Ba2NiPt4Sn3 (space group No. 115) | DFT-r2SCAN | orbital-resolved DOS at EF for Ba 5d (eV⁻¹ per Ba atom): 0.47 | orbital-resolved DOS at EF for Ni 3d (eV⁻¹ per Ni atom): 0.80 | orbital-resolved DOS at EF for Pt 5d (eV⁻¹ per Pt atom): 0.29 | orbital-resolved DOS at EF for Sn 5s (eV⁻¹ per Sn atom): 0.040 | orbital-resolved DOS at EF for Sn 5p (eV⁻¹ per Sn atom): 0.61
CaSc3Se4 (space group No. 65) | DFT-r2SCAN | interband ε2 at 0.5 eV: 29 | interband ε2 at 0.75 eV: 7.6 | interband ε2 at 1 eV: 3.8 | interband ε2 at 1.25 eV: 2.7 | interband ε2 at 1.5 eV: 2.1 | interband ε2 at 2 eV: 1.4
FrPtP (space group No. 14) | r²SCAN+rVV10 | principal EFG component Vzz at the Fr site: -17.5 ×10²¹ V/m² | asymmetry parameter of the electric field gradient at Fr: 0.91 | principal EFG component Vzz at the P site: -4.89 ×10²¹ V/m² | asymmetry parameter of the electric field gradient at P: 0.25
LaY2Mg3Rh2Pt (space group No. 38) | DFT-r2SCAN | CIELAB lightness L*: 80 | a*: -1 | b*: 2 | chroma C*: 2
Pd5Cu2Ag (space group No. 139) | DFT-r2SCAN | number of 4d electrons per palladium atom in filled states: 9.4 | Pd 4d-band center vs. EF (occupied states): -2.49 eV | number of 3d electrons per copper atom in filled states: 9.8 | Cu 3d-band center vs. EF (occupied states): -2.06 eV | number of 4d electrons per silver atom in filled states: 9.8 | Ag 4d-band center vs. EF (occupied states): -4.48 eV
Mn3Si2Te6 (space group P-31c) | r²SCAN+rVV10 | compression modulus: 39 GPa
NiRuIr6 (space group P4/mmm) | DFT-r2SCAN | principal EFG component Vzz at the Ni site: -3.71 ×10²¹ V/m² | asymmetry parameter of the electric field gradient at Ni: 0.00 | unsigned quadrupole coupling constant (QCC) of Ni: 14.5 MHz | highest NQR transition frequency for Ni: 7.27 MHz | principal EFG component Vzz at the Ru site: -0.83 ×10²¹ V/m² | asymmetry parameter of the electric field gradient at Ru: 0.05
ZrPdCu (space group No. 107) | DFT-r2SCAN | interband ε2 at 3 eV: 15 | interband ε2 at 5 eV: 15
Fe2Ni (space group No. 12) | DFT-r2SCAN | enthalpy of formation: 0.0 eV atom⁻¹
KNa2BS3 (space group No. 59) | r²SCAN+rVV10 | mean K Bader volume: 24.7 Å^3 | mean Na Bader volume: 9.5 Å^3 | mean B Bader volume: 4.9 Å^3 | mean S Bader volume: 39.1 Å^3
C13H15ClN2O4 (space group No. 2) | r²SCAN+rVV10 | n-type DOS effective mass: 3.5 m0 | CB effective density of states at room temperature: 1.7e+20 cm^-3 | spacing of the two lowest CBs: 0.26 eV | effective mass of a hole (m*h): 5.0 m0 | hole density-of-states effective mass: 5.9 m0 | effective density of states at the valence band edge at room temperature: 3.6e+20 cm^-3
V4SiTe8 (space group No. 216) | r²SCAN+rVV10 | mean V Bader volume: 11.9 Å^3 | mean Si Bader volume: 19.1 Å^3 | mean Te Bader volume: 33.9 Å^3
ScGa2Sn (space group P4/mmm) | DFT-r2SCAN | unscreened Drude ħω_p: 7.30 eV | minimum principal-axis bare plasma energy ħω_p,min: 7.24 eV | lowest-energy plasmon: 14.30 eV | LSPR quality factor −ε′/ε″ (λ = 633 nm): 0.50 | solar absorptance at zero transmittance: 27 % | luminous transmittance of a 10 nm thick film: 16 %
CaPdAuGa2 (space group No. 129) | DFT-r2SCAN | number of 4p electrons per gallium atom in filled states: 2.4 | Ga 4p-band center vs. EF (occupied states): -3.14 eV
YCoGe2 (space group No. 71) | DFT-r2SCAN | average volume per atom: 17 Å^3/atom
MgPuBr6 (space group No. 162) | r²SCAN+rVV10 | absolute local spin moment on Pu including SOC: 3.82 μB
cubic perovskite PbGeO3 | DFT-r2SCAN | pressure coefficient of the band gap dE_g/dP: 43.5 meV/GPa | calculated ∂Eg/∂(ln V): -8.37 eV | calculated dE_g^dir/d ln V: -14.9 eV | K: 193 GPa; vs observed: bulk modulus 196 GPa (powder, Birch-Murnaghan fit to diamond-anvil-cell P-V data)
TaVMoRu (space group No. 99) | DFT-r2SCAN | mean Bader charge on tantalum atoms: 0.92 e | mean Bader charge on vanadium atoms: 0.89 e | mean Bader charge on molybdenum atoms: -0.58 e | mean Bader charge on ruthenium atoms: -1.23 e
K3AgTe4 (space group No. 71) | r²SCAN+rVV10 | 450 nm reflectance: 25 % | 550 nm reflectance: 33 % | 633 nm reflectance: 47 % | 650 nm reflectance: 47 %
IrSi3P3 (space group No. 1) | DFT-r2SCAN | compression modulus: 145 GPa
Ba10CuRu4O20 (space group No. 87) | DFT-r2SCAN | NN Ru–O separation: 1.92 Å | NN Cu–O separation: 1.99 Å | NN Ba–O separation: 2.68 Å
Pb2YSbO6 (space group No. 15) | DFT-r2SCAN | number of 6s electrons per lead atom in filled states: 1.8 | DOS-weighted average of E − E_VBM over occupied Pb 6s states: -5.50 eV | number of 6p electrons per lead atom in filled states: 0.9 | DOS-weighted average of E − E_VBM over occupied Pb 6p states: -2.75 eV | number of 4d electrons per yttrium atom in filled states: 1.2 | DOS-weighted average of E − E_VBM over occupied Y 4d states: -3.37 eV
RbAlTiO4 (space group No. 33) | DFT-r2SCAN | effective mass of holes in the a direction: 3.0 m0 | hole eff. mass (b direction): 19 m0 | c-axis hole effective mass: 45 m0
Cu2CoSn3S8 (space group No. 166) | DFT-r2SCAN | principal EFG component Vzz at the Cu site: 0.65 ×10²¹ V/m² | asymmetry parameter of the electric field gradient at Cu: 0.00 | unsigned quadrupole coupling constant (QCC) of Cu: 3.46 MHz | highest NQR transition frequency for Cu: 1.73 MHz | principal EFG component Vzz at the Co site: -0.67 ×10²¹ V/m² | asymmetry parameter of the electric field gradient at Co: 0.00